vdW-DF-cx gives orthorhombic germanium selenide a unit-cell parameter a of 10.783 Å, a length of lattice vector b of 3.866 Å and a lattice parameter c of 4.307 Å. In the lab, it shows a = 10.79, b = 3.82, c = 4.38 Å (diffraction, on the paper's own axes). PBEsol gives Ba$_{3}$Er$_{2}$P$_{4}$S$_{16}$ (Pbcn) a unit-cell parameter a of 18.886 Å, a length of lattice vector b of 10.172 Å and a lattice parameter c of 12.470 Å. In the lab, Ba3Er2P4S16 (Pbcn) shows a = 19.078, b = 10.241, c = 12.568 Å (293 K, diffraction, on the paper's own axes). vdW-DF2 predicts that α-vanadium(V) oxide has a unit-cell parameter a of 3.590 Å, a length of lattice vector b of 11.826 Å and a lattice parameter c of 4.547 Å. As measured, it has a = 11.51, c = 4.37 Å (single crystal, on the paper's own axes). r2SCAN gives Sc$_{2}$Co (I4/mcm) a unit-cell parameter a of 6.333 Å and a lattice parameter c of 5.617 Å. In the lab, it shows a = 6.377, c = 5.618 Å (diffraction). B3LYP gives orthorhombic bixbyite manganese sesquioxide a unit-cell parameter a of 9.493 Å, a length of lattice vector b of 9.541 Å and a lattice parameter c of 9.446 Å. Experiment gives Mn2O3 (Pbca) a = 9.408, b = 9.449, c = 9.374 Å (2 K, neutron powder diffraction, on the paper's own axes). HSE06+D3 predicts that double perovskite Ca$_{2}$InNbO$_{6}$ has a unit-cell parameter a of 5.456 Å, a length of lattice vector b of 5.671 Å, a lattice parameter c of 9.564 Å and a unit-cell angle β of 124.97 °. LDA gives Ag$_{2}$Nb(S$_{2}$)(P$_{2}$S$_{6}$) (Pnma) (remark: it relaxed far from the starting structure) a unit-cell parameter a of 11.842 Å, a length of lattice vector b of 26.075 Å and a lattice parameter c of 6.655 Å. In the lab, it shows a = 12.219, b = 26.372, c = 6.752 Å (diffraction, on the paper's own axes). HSE06 predicts that Rb$_{4}$Ge(P$_{2}$S$_{6}$)$_{2}$ (C2/c) has a unit-cell parameter a of 12.848 Å, a length of lattice vector b of 8.365 Å, a lattice parameter c of 24.070 Å and a unit-cell angle β of 101.94 °. RPBE predicts that Pb7Bi4Se13 (C2/m) (remark: it relaxed far from the starting structure) has a unit-cell parameter a of 14.601 Å, a length of lattice vector b of 4.340 Å, a lattice parameter c of 24.904 Å and a unit-cell angle β of 97.07 °. Experimentally, it has a = 13.991, b = 4.262, c = 23.432 Å (300 K, on the paper's own axes). PBE gives zircon-type ytterbium orthovanadate a unit-cell parameter a of 7.144 Å and a lattice parameter c of 6.290 Å. As measured, YbVO4 (I41/amd) has a = 7.034, c = 6.243 Å (tetragonal). PBEsol gives α-quartz GeO2 (P3121) a unit-cell parameter a of 4.987 Å and a lattice parameter c of 5.688 Å. In experiments on it, a = 4.986, c = 5.647 Å (hexagonal). LDA gives rhodium triarsenide (Im$\bar{3}$) a unit-cell parameter a of 8.400 Å. When it is measured, a = 8.443 Å. SCAN gives LaTi2Al20 (Fd-3m) a unit-cell parameter a of 14.641 Å. In experiments on it, a = 14.771 Å (298 K, diffraction). r2SCAN+D4 gives ErPdBi (F$\bar{4}$3m) a unit-cell parameter a of 6.615 Å. Experiment gives it a = 6.595 Å (300 K, powder X-ray diffraction). AM05 gives InSb$_{2}$Se$_{4}$Br (C2/m) a unit-cell parameter a of 21.163 Å, a length of lattice vector b of 4.003 Å, a lattice parameter c of 12.220 Å and a unit-cell angle β of 120.28 °. Measurements on it find a = 20.772, b = 4.002, c = 11.939 Å (293 K, X-ray diffraction, on the paper's own axes). r2SCAN+D4 gives Lu5Ge3 (P63/mcm) a unit-cell parameter a of 8.226 Å and a lattice parameter c of 6.170 Å. Experimentally, it has a = 8.24, c = 6.17 Å (hexagonal). HSE06 predicts that Ni3Sn-type LaAl3 (P63/mmc) has a unit-cell parameter a of 6.623 Å and a lattice parameter c of 4.688 Å. Measurements on it find a = 6.667, c = 4.616 Å (hexagonal, precipitate in Ti alloy). r2SCAN+D3 gives AlB2-type tantalum diboride a unit-cell parameter a of 3.080 Å and a lattice parameter c of 3.289 Å. In experiments on TaB2 (P6/mmm), a = 3.098, c = 3.227 Å (AlB2 type). r2SCANh gives rhombohedral bismuth ferrite (R3c) a unit-cell parameter a of 5.568 Å and a lattice parameter c of 13.874 Å. Experimentally, it has a = 5.56, c = 13.75 Å (rhombohedral perovskite, 298 K, X-ray diffraction). r2SCAN gives gallium nitride a unit-cell parameter a of 3.182 Å. As measured, it has a = 3.189, c = 5.186 Å (300 K). PBE+D3 gives Nd$_{10}$OSe$_{14}$ (I4$_{1}$/acd) a unit-cell parameter a of 15.565 Å and a lattice parameter c of 20.586 Å. As measured, it has a = 15.598, c = 20.629 Å (293 K, diffraction). PBE predicts that fcc Ca (Fm-3m) has a unit-cell parameter a of 5.526 Å. Experiment gives it a = 5.588 Å (fcc). AM05 gives B2 CoAl (Pm-3m) a unit-cell parameter a of 2.823 Å. Measurements on CoAl (Pm-3m) find a = 2.86 Å. vdW-DF3-opt2 predicts that cubic yttria (Ia$\bar{3}$) has a unit-cell parameter a of 10.595 Å. In the lab, Y2O3 (Ia-3) shows a = 10.604 Å (bixbyite).